Computed values

Calculations on WRhPt (I4mm, tetragonal) with MS-PBEl yield a theoretical band gap of 0.00 eV. Calculations on the (110) surface of Ra2LaOsO6 (Fm-3m) (6.1 Å film) with HSE06 (remark: not the ground state) yield a theoretical band gap of 1.27 eV. Calculations on the Rh2Pt (0001) surface (P-3m1, trigonal) (13.2-Å-thick slab) with PBEsol yield a theoretical band gap of 0.00 eV. Calculations on Mg2Hg8S2Te7Se (Pm, monoclinic) with N12 yield a theoretical band gap of 0.00 eV. Calculations on a (001)-oriented slab of CaZnSn (thickness t ≈ 8 Å (ordered-cell indices), Cd substitution at the outermost Ca sites) with PBEsol yield a theoretical band gap of 0.00 eV. Calculations on the NbCoGe (100) surface (Pnma, orthorhombic) (9.4-Å-thick slab) with HSE03 yield a theoretical band gap of 0.00 eV. Calculations on TiV2SnO (Cmcm, orthorhombic) with r2SCAN yield a theoretical band gap of 0.00 eV. Calculations on Pd2Au2AgCu2 (C2/m, monoclinic) with BEEF-vdW yield a theoretical band gap of 0.00 eV. With HSE06, we obtain for KAgC2 (P4/mmm, tetragonal) a theoretical band gap of 3.33 eV. Calculations on Pt2PdSn6 (P-3m1) with HSE06 yield a theoretical band gap of 0.00 eV. With r2SCAN+SOC, we obtain for Ni3Sn-type La3Al (P63/mmc) a theoretical band gap of 0.00 eV. As measured, it has a band gap of 0 eV (a metal, no gap). With HSEsol, we obtain for Sc5Co4Ga (P4/mmm, tetragonal) a theoretical band gap of 0.00 eV. Calculations on the (101) surface of RhSn2 (I4/mcm) (10.6 Å film) with BEEF-vdW yield a theoretical band gap of 0.00 eV. Experiment gives bulk RhSn2 (C16, I4/mcm) a band gap of 0 eV (a metal, no gap). Calculations on HfTa4C2N2 (C2/m, monoclinic) with vdW-DF-cx yield a theoretical band gap of 0.00 eV. Calculations on the Cd2ZnS2Te (11-20) surface (P3m1, trigonal) (10.4-Å-thick slab) with HSE03+SOC yield a theoretical band gap of 1.59 eV. Calculations on a (001)-oriented slab of MgCu4P2 (thickness t ≈ 9 Å (ordered-cell indices), Ca substitution at the outermost Mg sites) with HISS yield a theoretical band gap of 0.00 eV. Calculations on the Cd2HgSeTe2 (010) surface (Cm, monoclinic) (4.5-Å-thick slab) with HSE06 yield a theoretical band gap of 2.44 eV. Calculations on a two-dimensional structure of InGaSTe (R3m, rhombohedral) (2-layer slab) with r2SCAN+D3(BJ) yield a theoretical band gap of 1.32 eV. Calculations on the CoNiCu4 (11-20) surface (R-3m, rhombohedral) (3.8-Å-thick slab) with r2SCAN yield a theoretical band gap of 0.00 eV. With DD-r2SCANH, we obtain for W2S3Te (P2/m, monoclinic) a theoretical band gap of 1.10 eV. With HSE06, we obtain for HfZr5Au2N2 (I4/mmm, tetragonal) a theoretical band gap of 0.00 eV. Calculations on the (11-20) surface of RuRh3Co2 (P3m1) (4.0 Å film) with HISS yield a theoretical band gap of 0.00 eV. With HSE06, we obtain for a (100)-oriented slab of CoSn2 (approximately 13 Å thick) a theoretical band gap of 0.00 eV. With LDA, we obtain for a two-dimensional structure of TaBSe (R-3m, rhombohedral) (2-layer slab) a theoretical band gap of 0.00 eV. With HSE06+D3(BJ), we obtain for HfNiSb (Pmma) a theoretical band gap of 0.00 eV. Calculations on MgZn2Se3 (I-4m2, tetragonal) with HSE06 yield a theoretical band gap of 2.68 eV. Calculations on PbCdSn2S4 (C2/m, monoclinic) with PBEsol yield a theoretical band gap of 0.28 eV. Calculations on the Si4CGe3 (100) surface (I-42m, tetragonal) (10.5-Å-thick slab) with HSE06 yield a theoretical band gap of 0.55 eV. Calculations on the (11-20) surface of Ni3C (P6322) (11.3 Å film) with HISS yield a theoretical band gap of 0.00 eV. Calculations on the HfTiN (11-20) surface (P3m1, trigonal) (12.4-Å-thick slab) with HSE06 yield a theoretical band gap of 0.00 eV. Calculations on the CoPtNi2Al4 (110) surface (P4mm, tetragonal) (6.1-Å-thick slab) with HSE06 yield a theoretical band gap of 0.00 eV. Calculations on a two-dimensional structure of ScTeI (Pmmn, orthorhombic) (3-layer slab) with mTASK yield a theoretical band gap of 1.79 eV.